TiTaNbN3 (space group Imm2), +0.5% uniaxial strain along [010]; r2SCAN meta-GGA; V/N 10.4 Å^3/atom
trigonal GaB3N2Sb2 (space group No. 156); rev-vdW-DF2; V/N 12.7 Å^3/atom
rhombohedral EuZnS2 (space group No. 166); DFT (PBE); V/N 20.9 Å^3/atom
monoclinic WV3SeTe7 (space group No. 6), +0.5% equibiaxial strain in (001); rev-vdW-DF2; V/N 24.0 Å^3/atom
hexagonal W3MoSe6Te2 (space group No. 187); rev-vdW-DF2; V/N 21.7 Å^3/atom
monoclinic Li2NiF5 (space group No. 15); PBE+U; V/N 10.4 Å^3/atom
tetragonal diindium pentatelluride (space group No. 87), uniaxially strained by +0.75% along [001]; CHGNet 0.3.0 (machine-learned potential); V/N 37.0 Å^3/atom; vs experiment: unstrained In2Te5 (C2/c): volume 35.19 Å³/atom (diffraction)
SnGe (space group I-4m2), -1% biaxial strain in the (110) plane; DFT (PBE); V/N 23.4 Å^3/atom